Computed values

| Crystal | Space group | System | Theory | Remark | Result | lab value |
|---|---|---|---|---|---|---|
| K5NaS3 | P-62m | - | DFT (LDA) | - | cell volume per atom 30 A^3/atom | - |
| ordered Hf0.5Zr0.5O2 | Pmmn | -1% biaxial strain in the (001) plane | revTPSS | doubtful | hole effective mass (harmonic mean over directions) 1.158 m_e | - |
| Zr2N | P42/mnm | - | MACE-MPA-0 (machine-learned potential) | - | cell volume per atom 16 A^3/atom | - |
| Cs3NbAl2C3 | P-62m | +6.75% shear strain between [1-100] and [11-20] | SevenNet-l3i5 (machine-learned potential) | - | strain-induced change in total energy 10.72 meV per atom; shear component of the stress tensor 2.257 GPa | - |
| NbSi2C3 | P3m1 | -3.6% biaxial strain in the (11-20) plane | DFT (r2SCAN) | - | cell volume per atom 11 A^3/atom | - |
| Ge5Si7 | P3m1 | - | DFT (PBE) | - | cell volume per atom 22 A^3/atom | - |
| CsPbBrCl2 perovskite | P4/mmm | -3% biaxial strain in the (100) plane, other dimensions held | DFT (PBEsol) | - | calculated lowest direct bandgap 1.189 eV | unstrained CsPbBrCl2 (alloy, Pnma): band gap 2.88 eV |
| InAu7O4 | C2/m | +3% biaxial strain in the (100) plane | HSE06@PBE | - | calculated band gap 1.3 eV | - |
| MgScCH | P4/mmm | - | DFT (PBEsol) | without LO-TO splitting | highest Γ-point phonon frequency 1119 cm⁻¹ | - |
| NbMoS4 | P2/m | at 1 GPa | DFT (LDA) | - | calculated band gap 0.0 eV | - |
| WTiCSi | R3m | - | rSCAN | - | average DOS within approximately ±0.2 eV of the Fermi level 0.684 states/eV per atom; average vF 3.937 10⁵ m/s | - |
| WN | P63mc | - | DFT (r2SCAN) | - | Debye temperature from elastic constants 327.1 K | - |
| TaP | P-6m2 | - | optB88-vdW | - | heat of formation -0.9 eV atom⁻¹ | - |
| CdZnC4N4S4 | I-4 | -1.2% uniaxial strain along [001] | HSE06@PBE | - | calculated band gap 4.8 eV | - |
| corundum-type Mg4Ta2O9 | - | +3% biaxial strain in the (11-20) plane, other dimensions held | PET-OMat-S (machine-learned potential) | - | strain-induced change in total energy 19.47 meV per atom; average of the two in-plane principal stresses (tension taken as positive) 8.744 GPa | - |
| Ni2HfO4 | P21 | - | DFT (r2SCAN) | - | highest spin moment of any atom 1.690 μ_B | - |
| Hg3Zn | I4/mmm | - | DFT (r2SCAN) | doubtful: it includes the strain energy of another functional's geometry | energy difference ΔE with respect to the Pm-3m phase 0.27 meV per atom | - |
| YTaO4 | P-4m2 | at 3 GPa | DFT (PBEsol) | - | length of lattice vector a 3.542 Å; unit cell dimension c 5.295 Å; crystallographic density Dx 8.345 g/cc; average nearest-neighbor distance 2.095 Å; minimum first-shell coordination distance d_min of Ta 2.022 Å; first-shell Ta bond distance (max.) 2.255 Å | YTaO4 (phase not stated) at ambient pressure: density 7.5 g/cm³ (Nb-activated phosphor) |
| LaZnAsO | P4/nmm | at 4 GPa | hybrid DFT (HSE06) | - | calculated lowest direct bandgap 1.179 eV | LaZnAsO (tetragonal ZrCuSiAs-type, P4/nmm) at ambient pressure: band gap 1.5 eV (quoted from earlier work) |
| Co2PtPd | I4/mmm | - | DFT (PBE) | - | net magnetization 1.1 Bohr magnetons per atom | - |
| VNbO5 | Pm | +1.6% biaxial strain in the (001) plane | DFT (r2SCAN) | - | calculated lowest direct bandgap 1.660 eV | - |
| In2Ga2SSe3 | P3m1 | - | DFT (PBEsol) | doubtful: it includes the strain energy of another functional's geometry | heat of formation -0.5 eV atom⁻¹ | - |
| hcp Ag | P63/mmc | +3% biaxial strain in the (0001) plane | GFN1-xTB (tight binding) | without LO-TO splitting | highest Γ-point phonon frequency 173 cm⁻¹ | - |
| Fe2PtNi | I4/mmm | - | PET-OMat-S (machine-learned potential) | - | heat of formation -0.2 eV atom⁻¹ | - |